crystal  space group  system  theory  remark  result  measured
RhSe5Y6  C2/m  -  DFT (r2SCAN)  the magnetic order is undecided  largest atomic moment 0.04 μB; magnetisation 0.02 T; size of the spin polarisation at Fermi level 35 %  -
Hf2N  Pnnm  (111) surface  DFT (r2SCAN)  -  surface energy 2.19 J/m2  -
GaSbO4  P2/c  -  DFT (r2SCAN)  -  net magnetic moment 0.00 μB/atom  -
MoTe  P6/m  no spin  DFT (r2SCAN)  -  density 4.61 g/cm³; cohesive energy 4.22 eV/atom; states at Fermi level 0.36 per eV per atom  -
Be2F6Zn  C2/c  -  hybrid DFT (HSE06)  -  formation energy -3.09 eV/atom  -
BaNb2O6  Pbcn  -  hybrid DFT (HSE06)  -  volume 14.8 Å³/atom  BaNb2O6 (P21/c): volume = 13.86 Å³/atom (diffraction)
Ag2RbSe2  Cm  -  DFT (r2SCAN)  -  density 5.37 g/cm³; energy above competing phases 72 meV/atom  -
Nb2S5Ti2  P63/mmc  -  r2SCAN+rVV10  -  volume 16.4 Å³/atom  -
LuInF6  R-3  -  DFT (r2SCAN)  -  formation energy -3.56 eV/atom  -
AgC2InO6  P63/m  -  r2SCAN+rVV10  -  shear modulus 24 GPa; Young's modulus 67 GPa  -
AsS2SiYZr  P4/nmm  -  DFT (r2SCAN)  -  bulk modulus 110 GPa  -
AlH6LiNa2  P21/c  -  DFT (r2SCAN)  -  theoretical band gap 3.57 eV  -
CoNb2OsSn2  I-42d  (102) surface, treated as non-magnetic  DFT-PBEsol  -  surface energy 2.08 J/m2  -
LiN4TaZr2  P4/mmm  -  DFT (r2SCAN)  -  formation energy -1.57 eV/atom  -
AgF  P63/mmc  -  r2SCAN+rVV10  -  bulk modulus 81 GPa  AgF (6-coordinated, Fm-3m): bulk modulus = 61 GPa
BeSe2Zn  Pna21  (010) surface  DFT (r2SCAN)  -  surface energy 0.42 J/m2  -
Ba23CdIn16P32  P2  treated as non-magnetic  HSEsol  -  formation energy -0.92 eV/atom  -
HfO8Sn3  P2/m  -  DFT (r2SCAN)  -  bulk modulus 212 GPa  -
SbTcTi  F-43m  (311) surface  DFT (r2SCAN)  -  surface energy 0.63 J/m2  -
In9Se8  R-3m  -  r2SCAN+rVV10  -  volume 31.4 Å³/atom  -
La3Os4Ir2  P-3m1  (0001) surface  r2SCAN+rVV10  -  surface energy 1.79 J/m2  -
HfHg4Ti2  I4mm  -  DFT (r2SCAN)  the magnetic order is undecided  net magnetic moment 0.00 μB/atom  -
Lu2HfSnS6  C2/m  -  hybrid DFT (HSE06)  -  theoretical least direct gap 2.35 eV  -
C12F9Hf8Zr8  P-3m1  -  DFT (r2SCAN)  -  formation energy -1.91 eV/atom  -
AgCs10Cu4Nb4SbTe20  C2  neutral vacant copper site (Vac(Cu))  DFT (r2SCAN)  -  change of the net moment by a vacancy 0.00 μB  -
CuGa8Li7S16  P-4  -  the study of doping limits (r2SCAN+rVV10, against HSE06's band edges)  -  p-type doping limit above the valence-band top 0.33 eV; n-type doping limit below the conduction-band bottom 1.23 eV  -
Be2C2Si  P42/nmc  -  r2SCAN+rVV10  -  volume 8.2 Å³/atom  -
Al6C7Hf2Na2  P-3m1  -  DFT (r2SCAN)  -  volume 13.4 Å³/atom  -
CdZnSeS  Pna21  -  the study of doping limits (r2SCAN, against HSE06's band edges)  -  p-type doping limit above the valence-band top -0.31 eV; n-type doping limit below the conduction-band bottom -0.45 eV; higher doping limit -0.31 eV  -
Cu3GaMg2  R-3m  (20-25) surface  DFT (r2SCAN)  -  work function 3.86 eV  -
As2KSc4Te3  P63/mmc  -  DFT (r2SCAN)  -  formation energy -1.50 eV/atom  -
Ca5P3  P63/mcm  -  r2SCAN+rVV10  the magnetic order is undecided  largest atomic moment 0.06 μB; magnetisation 0.06 T; size of the spin polarisation at Fermi level 6 %  -